Q: What does PBEsol give for ordered In₀.₃₇₅Al₀.₆₂₅Sb [Cm, No. 8] (+2% isotropic strain within the (010) plane)?
A: The lattice parameter a is 29.70 Å, the b lattice parameter is 4.403 Å, the c is 7.839 Å, the density is 4.727 g/cm³, the ⟨d_NN⟩ is 2.715 Å and the smallest first-neighbour distance of antimony is 2.682 Å.

Q: What does PBEsol give for Bi₃InGa₂ [P3̄m1, No. 164]?
A: The lattice parameter a is 5.378 Å, the c is 6.268 Å, the density is 9.319 g/cm³ and the ⟨d_NN⟩ is 3.129 Å.

Q: What does PBE give for Ru₄SiPd [P6̄m2, No. 187]?
A: The lattice parameter a is 4.300 Å, the c is 5.281 Å, the density is 10.58 g/cm³ and the ⟨d_NN⟩ is 2.527 Å.

Task: estimate the r2SCAN result for germanium(IV) oxide [Pccn, No. 56] (+1.5% isotropic strain within the (001) plane).
Answer: lattice parameter a 5.046 Å, b lattice parameter 8.904 Å, c 8.651 Å, density 3.576 g/cm³, ⟨d_NN⟩ 1.732 Å and smallest first-neighbour distance of germanium 1.720 Å
Measurements on unstrained GeO2 (phase not stated) find a density of 4.25 g/cm³.

Q: What does PBE give for cubic double perovskite strontium zinc tungstate (under 4 GPa)?
A: The lattice parameter a is 7.969 Å, the density is 6.832 g/cm³, the ⟨d_NN⟩ is 2.115 Å, the smallest first-neighbour distance of oxygen is 1.922 Å, the maximum first-shell O–neighbour separation r_max is 2.062 Å and the ΔV/V_0 is -2.715 %.
Experiment gives Sr2ZnWO6 (Fm-3m) at ambient pressure a = 7.956 Å (diffraction).

Q: What does rev-vdW-DF2 give for Ge₄SSe₂Te [Pm, No. 6] (uniaxial strain ε = +4.5% along [001])?
A: The lattice parameter a is 4.366 Å, the b lattice parameter is 3.942 Å, the c is 11.57 Å, the density is 5.074 g/cm³, the ⟨d_NN⟩ is 2.562 Å and the smallest first-neighbour distance of sulfur is 2.411 Å.

Q: What does PBE give for Na₂H₄NiSe₂O₁₀ [P1̄, No. 2] (-1% isotropic strain within the (100) plane)?
A: The lattice parameter a is 5.613 Å, the b lattice parameter is 5.948 Å, the c is 7.252 Å, the density is 3.372 g/cm³, the ⟨d_NN⟩ is 1.554 Å and the smallest first-neighbour distance of selenium is 1.651 Å.
In experiments on Na2H4NiSe2O10 (P-1), a = 5.912, b = 7.182, c = 5.511 Å (structure determination, on the paper's own axes).

Q: What does r2SCAN give for Ni2Ge [P63/mmc] (at 6 GPa)?
A: The lattice parameter a is 3.947 Å, the c is 4.975 Å, the density is 9.400 g/cm³, the ⟨d_NN⟩ is 2.349 Å, the smallest first-neighbour distance of nickel is 2.279 Å and the maximum first-shell Ni–neighbour separation r_max is 2.596 Å.
Experimentally, Ni2Ge (B8_1, P63/mmc) at ambient pressure has a = 3.934, c = 5.056 Å.

Q: What does PBE give for Sn₂Ga₅NiTm₂ [P4mm, No. 99]?
A: The lattice parameter a is 4.374 Å and the c is 10.75 Å.

Task: estimate the r²SCAN+D3(BJ) result for SnZnO2 [Pm] (at 12 GPa).
Answer: lattice parameter a 4.549 Å, b lattice parameter 3.146 Å, c 10.73 Å, density 7.042 g/cm³, ⟨d_NN⟩ 2.025 Å and smallest first-neighbour distance of zinc 1.966 Å

Task: estimate the PBEsol result for Ge3Si [C2/m] (-1.6% biaxial strain in the (100) plane).
Answer: lattice parameter a 7.939 Å, b lattice parameter 7.822 Å, c 6.768 Å, density 4.723 g/cm³, ⟨d_NN⟩ 2.379 Å and smallest first-neighbour distance of germanium 2.383 Å

Q: What does PBE give for AlFeZr₂ [Pbcm, No. 57]?
A: The lattice parameter a is 5.414 Å, the b lattice parameter is 10.36 Å and the c is 5.158 Å.

Task: estimate the PBE+D3(BJ) result for ReMoS₄ [P6̄m2, No. 187].
Answer: lattice parameter a 3.140 Å, c 11.95 Å, density 6.681 g/cm³ and ⟨d_NN⟩ 2.399 Å

Q: What does PBE give for Hg₄PbS₅ [Imm2, No. 44] (-2% isotropic strain within the (100) plane)?
A: The lattice parameter a is 4.387 Å, the b lattice parameter is 21.60 Å, the c is 5.931 Å, the density is 6.912 g/cm³, the ⟨d_NN⟩ is 2.607 Å and the smallest first-neighbour distance of sulfur is 2.582 Å.

Q: What does PBEsol give for Ti₆ZrN₇ [C2/m, No. 12]?
A: The lattice parameter a is 9.989 Å, the b lattice parameter is 3.017 Å, the c is 9.051 Å, the density is 5.832 g/cm³, the ⟨d_NN⟩ is 2.088 Å and the conventional-cell β is 95.78 deg.

Task: estimate the PBE+U result for V₃CoNa₂O₈ [R3c, No. 161].
Answer: lattice parameter a 5.995 Å and c 31.80 Å

Q: What does PBE give for In₂GaY₂As [Amm2, No. 38] (under 1 GPa)?
A: The lattice parameter a is 5.997 Å, the b lattice parameter is 4.444 Å, the c is 10.40 Å, the density is 6.615 g/cm³, the ⟨d_NN⟩ is 2.955 Å and the smallest first-neighbour distance of arsenic is 2.959 Å.

Task: estimate the PBE+U result for NiGdGeSi₂ [P2/m, No. 10].
Answer: lattice parameter a 4.054 Å, b lattice parameter 4.001 Å, c 10.83 Å and conventional-cell β 100.8 deg

Q: What does PBE give for InGa3Al2N6 [P3m1]?
A: The lattice parameter a is 3.242 Å, the c is 15.90 Å, the density is 5.301 g/cm³ and the ⟨d_NN⟩ is 1.953 Å.

Task: estimate the r2SCAN result for tungstia [Pm3̄m, No. 221].
Answer: lattice parameter a 3.808 Å, density 6.973 g/cm³ and ⟨d_NN⟩ 1.904 Å
When WO3 (Pm-3m) is measured, a = 3.772 Å (powder). When WO3 (P21/c) is measured, the density is 7.16 g/cm³ (crystalline, approximate).

Q: What does PBE+D3(BJ) give for TlLuPI [R3m, No. 160] (-3.6% isotropic strain within the (0001) plane)?
A: The lattice parameter a is 3.897 Å, the c is 26.06 Å, the density is 7.808 g/cm³, the ⟨d_NN⟩ is 2.819 Å, the smallest first-neighbour distance of lutetium is 2.633 Å and the maximum first-shell Lu–neighbour separation r_max is 2.633 Å.

Task: estimate the r2SCAN result for tetragonal Nb₅Ge₃ (+2% isotropic strain within the (001) plane).
Answer: lattice parameter a 6.816 Å, c 11.84 Å, density 8.239 g/cm³, ⟨d_NN⟩ 2.655 Å, smallest first-neighbour distance of niobium 2.649 Å and maximum first-shell Nb–neighbour separation r_max 3.226 Å
When unstrained Nb5Ge3 (W5Si3 type, I4/mcm) is measured, a = 10.14, c = 5.15 Å (phase composition given as NbGe0.54) and the density is 8.55 g/cm³ (X-ray density).

Q: What does PBE give for GeSiN₂O [P2₁, No. 4] (+1.5% isotropic strain within the (100) plane)?
A: The lattice parameter a is 5.381 Å, the b lattice parameter is 5.104 Å, the c is 5.510 Å, the density is 3.565 g/cm³, the ⟨d_NN⟩ is 1.712 Å and the smallest first-neighbour distance of silicon is 1.641 Å.

Task: estimate the PBE result for ZnMgSiGeO₆ [R3, No. 146] (+1.5% isotropic strain within the (0001) plane).
Answer: lattice parameter a 4.983 Å, c 13.80 Å, density 4.808 g/cm³, ⟨d_NN⟩ 1.878 Å, smallest first-neighbour distance of germanium 1.895 Å and maximum first-shell Ge–neighbour separation r_max 1.987 Å